We ran r²SCAN, against HSE06's band edges on Zn on Ge's site in diamond-cubic Ge in Fd-3m and found that its deepest defect level measured from the nearest band edge is 0.26 eV.

When Sr₃CdO₄(100) surface in Pm3̄m is calculated with r²SCAN+rVV10 (remark: from the mean of two faces 0.9 eV apart), the E_vac − E_CBM (semilocal DFT) is 2.92 eV and the semilocal ionisation potential IP = E_vac − EV is 4.07 eV.

We ran r²SCAN+rVV10 on Sb₃O₂Se₃ in I4/mmm and found that its volume per atom is 20.9 Å³/atom.

We ran r²SCAN+rVV10 on SrAl₅(112̄0) surface in P6/mmm and found that its electron work function is 3.95 eV.

When Sm₂FeIr₃ in R3̄m is calculated with r²SCAN, the E_f is -0.72 eV per atom.

We ran r²SCAN with spin-orbit coupling on B20 RuSi (temperature: 300, doping: 20) and found that its n-type conductivity mass at 300 K and a doping level of 10²⁰ cm⁻³ is 1.62 m₀, its (S²σ)_max for electron doping (CRTA, τ = 10 fs, T = 300 K) is 62.2 μW/(cm K²), its best-axis power factor S²σ at optimal electron doping at 300 K for a relaxation time of 10 fs is 62.2 μW/(cm K²), its p-type conductivity mass at 300 K and a doping level of 10²⁰ cm⁻³ is 2.05 m₀, its maximum p-type power factor at 300 K (τ = 10 fs) is 20.3 μW/(cm K²) and its best-axis power factor S²σ at optimal hole doping at 300 K for a relaxation time of 10 fs is 20.3 μW/(cm K²).

We ran r²SCAN+rVV10 on 1T-NbS₂ in P3̄m1 and found that its interlayer sliding barrier is 2.88 meV/Å^2 and its interlayer sliding barrier (at the harder gap if there are two) is 2.88 meV/Å^2.

We ran RPBE on Yb₂Zn₁₇(0001) surface in R3̄m (remark: relaxed again to a volume 10% larger than its try's) and found that its RPBE ΔE_ads(*C) is 2.72 eV.

We ran r²SCAN+rVV10 on Ba3Al3N5 in P-1 and found that its volume per atom is 16.1 Å³/atom.

When HfTiZnN(101̄0) surface in P6₃mc is calculated with r²SCAN, the surface energy γ is 1.64 J m⁻².

When CrSi₁₅(CN₂)₈N₁₆ in P1 is calculated with r²SCAN, the shear modulus is 38 GPa and the elastic modulus is 100 GPa.

We ran r²SCAN on half-Heusler ScPtSb and found that its lightest principal electron mass is 1.08 m₀, its effective electron mass mn* in the direction of largest mass is 1.08 m₀, its splitting between the lowest and next conduction bands at the conduction band minimum is 0.77 eV, its closest approach in energy of the next band to the lowest conduction band in the vicinity of the CBM is 0.77 eV, its magnitude of the exchange splitting of the conduction band edge is 0.00 eV and its hole effective mass in the lightest direction is 0.35 m₀.

When tetradymite Bi₂Te₂S is calculated with vdW-DF-cx, the volume per atom is 31.0 Å³/atom. Experiment gives it a volume of 32.29 Å³/atom (diffraction).

When Zr4InC3 in P63/mmc is calculated with r²SCAN, the E_f is -0.94 eV per atom.

When siliceous ferrierite (SiO₂) in Immm is calculated with r²SCAN, the optical dielectric constant calculated with r2SCAN is 1.88. In the lab, SiO2 (phase not stated) shows an electronic permittivity of 2.3 (from n squared).

When Y₂IrO₆ in P2₁/c is calculated with r²SCAN, the volume per atom is 13.0 Å³/atom.

We ran HSE on InSiTe₃ in P6₃/mcm and found that its calculated electronic band gap is 1.23 eV.

When CrRh6Ga5 in Cmmm is calculated with r²SCAN, the minimum swap energy ΔE_swap over pairs of unlike atoms is -0.06 eV.

When In₇IrSe₂₀(100) surface in P1 is calculated with r²SCAN+rVV10, the surface energy γ is 0.25 J m⁻².

We ran HSE on ZnBe₂Te₃ in Cc and found that its calculated smallest direct band-gap energy Eg,dir is 3.11 eV.

When LuAlO3 in Pnma is calculated with r²SCAN, the ρ_calc is 8.34 g/cm^3, the E_compound − E_competing phases is 9 meV per atom and the cohesive energy Ec is 6.87 eV per atom. When LuAlO3 (Pnma) is measured, the density is 8.3 g/cm³ (perovskite, single crystal, Ce-activated).

When SrAu₃Si₂ in Cmcm is calculated with r²SCAN+rVV10, the compression modulus is 104 GPa.

When LaTiO₂N in I2₁2₁2₁ is calculated with a search for surface states (r²SCAN) (remark: may differ on a face or cut of like energy), the calculated extent of unoccupied surface states into the band gap is 0.00 eV, the calculated extent of occupied surface states into the band gap is 0.05 eV and the calculated part of the energy gap Eg taken up by surface states is 0.05 eV.

When ZnZrN₂ in Pna2₁ is calculated with the study of doping limits (r²SCAN, against HSE06's band edges), the p-type Fermi level limit above Ev is 1.46 eV, the n-type pinning energy below the CBM is 1.29 eV and the lower of the two doping limits, each measured into the gap from its band edge is 1.29 eV.